| Compound | Symmetry | Case | Method | Remark | Result | expt. |
|---|---|---|---|---|---|---|
| mercury(II) oxide | P6₃mc | - | HSE06+D3(BJ) | - | density of states within about 0.2 eV of the Fermi level 0.044 states/eV per atom | - |
| CaYSe₂ | R3̄m | ε_biax = +4.5% in the (0001) plane | vdW-DF2 | - | density of states within about 0.2 eV of the Fermi level 0.551 states/eV per atom; mean Fermi velocity 4.525 10⁵ m/s; energy relative to the unstrained cell 29.22 meV/atom; mean in-plane stress, positive in tension 3.692 GPa | - |
| tantalum monoboride | Fm3̄m | - | AM05 | - | density of states within about 0.2 eV of the Fermi level 0.181 states/eV per atom; mean Fermi velocity 6.378 10⁵ m/s; shear modulus (Hill average) 177.3 GPa; Young's modulus (Hill average) 437.0 GPa; elastic constant C11 639.5 GPa; elastic constant C12 88.18 GPa | - |
| beta-MoGe2 | I4/mmm | - | PBEsol | - | density of states within about 0.2 eV of the Fermi level 0.234 states/eV per atom; mean Fermi velocity 3.994 10⁵ m/s | - |
| CVMo | P3m1 | - | SCAN | - | density of states within about 0.2 eV of the Fermi level 0.524 states/eV per atom | - |
| UAsTe | P4/nmm | ε_biax = +4.5% in the (001) plane | PBEsol | - | density of states within about 0.2 eV of the Fermi level 2.874 states/eV per atom; spin polarisation near the Fermi level 88.62 %; largest spin moment on one atom 1.982 μB; energy relative to the unstrained cell 32.45 meV/atom; mean in-plane stress, positive in tension 4.846 GPa | unstrained UAsTe (I4/mmm): ordered moment 1.59 μB (for U, 4.2 K, neutron powder diffraction) |
| AuPbSb | F4̄3m | - | optB88-vdW | - | density of states within about 0.2 eV of the Fermi level 0.321 states/eV per atom; mean Fermi velocity 6.896 10⁵ m/s; shear modulus (Hill average) 10.95 GPa; Young's modulus (Hill average) 31.00 GPa; elastic constant C11 91.81 GPa; elastic constant C12 45.12 GPa | - |
| Co5Al4Si | P4/mmm | - | PBEsol+SOC | - | density of states within about 0.2 eV of the Fermi level 0.539 states/eV per atom; largest spin moment on one atom 0.467 μB; largest orbital moment on one atom, in size 0.013 μB | - |
| L12 VPd₃ | - | - | PBEsol | - | density of states within about 0.2 eV of the Fermi level 1.167 states/eV per atom; spin polarisation near the Fermi level 88.56 %; largest spin moment on one atom 1.270 μB | - |
| LaRu₂Si₂ | I4/mmm | - | PBEsol | - | density of states within about 0.2 eV of the Fermi level 0.439 states/eV per atom | - |
| NbIr₄Al | F4̄3m | - | MS-PBEl | - | density of states within about 0.2 eV of the Fermi level 0.878 states/eV per atom | - |
| MgSn2HgSe4 | P2/m | - | r²SCAN | - | density of states within about 0.2 eV of the Fermi level 0.205 states/eV per atom | - |
| BaCaMn₄As₄ | Pm | - | HSE06 | not the ground state | density of states within about 0.2 eV of the Fermi level 0.318 states/eV per atom; spin polarisation near the Fermi level 6.30 %; largest spin moment on one atom 4.080 μB | - |
| LaY₄In₅ | P4/mmm | - | PBEsol | - | density of states within about 0.2 eV of the Fermi level 0.514 states/eV per atom | - |
| WMo₃VC₅ | Amm2 | uniaxial strain ε = +2% along [001] | OFR2 | - | density of states within about 0.2 eV of the Fermi level 0.378 states/eV per atom | - |
| Fe4Co4PtNi | Amm2 | -1.5% uniaxial strain along [001] | PBEsol | - | density of states within about 0.2 eV of the Fermi level 1.120 states/eV per atom; spin polarisation near the Fermi level -35.40 %; largest spin moment on one atom 2.614 μB; energy relative to the unstrained cell 1.342 meV/atom; uniaxial stress, positive in tension -2.094 GPa | - |
| MnIn2SnO6 | R3 | - | TPSS | - | density of states within about 0.2 eV of the Fermi level 0.232 states/eV per atom; spin polarisation near the Fermi level 96.60 %; largest spin moment on one atom 4.419 μB | - |
| Hf₃AuCu₂Zn₃ | P6̄2m | - | HSE06 | - | density of states within about 0.2 eV of the Fermi level 0.437 states/eV per atom | - |
| Nb₃ZnIn₂ | P4/mmm | P = 12 GPa | PBEsol | doubtful | density of states within about 0.2 eV of the Fermi level 0.389 states/eV per atom | - |
| Fe₃Al₄ | I4/mmm | - | r²SCAN+SOC | - | density of states within about 0.2 eV of the Fermi level 0.609 states/eV per atom; largest spin moment on one atom 2.420 μB; largest orbital moment on one atom, in size 0.045 μB | - |
| Hf₆Bi₂As | P6̄2m | with the lattice vectors of Hf₆Sb₂As | r²SCAN | - | density of states within about 0.2 eV of the Fermi level 0.601 states/eV per atom; shear modulus (Hill average) 54.10 GPa; Young's modulus (Hill average) 143.9 GPa; elastic constant C11 208.3 GPa; elastic constant C12 122.1 GPa; elastic constant C13 106.1 GPa | - |
| CoAl₂ | Fm3̄m | - | vdW-DF3-opt1 | - | density of states within about 0.2 eV of the Fermi level 0.622 states/eV per atom; mean Fermi velocity 5.729 10⁵ m/s; shear modulus (Hill average) 52.45 GPa; Young's modulus (Hill average) 137.8 GPa; elastic constant C11 200.8 GPa; elastic constant C12 84.98 GPa | - |
| MnNi5Ga4 | P4/mmm | at 5 GPa | WC | - | density of states within about 0.2 eV of the Fermi level 0.515 states/eV per atom; spin polarisation near the Fermi level -10.58 %; largest spin moment on one atom 3.551 μB | - |
| Ag₄In₃Sn₂Sb | P3m1 | - | SCAN | - | density of states within about 0.2 eV of the Fermi level 0.372 states/eV per atom | - |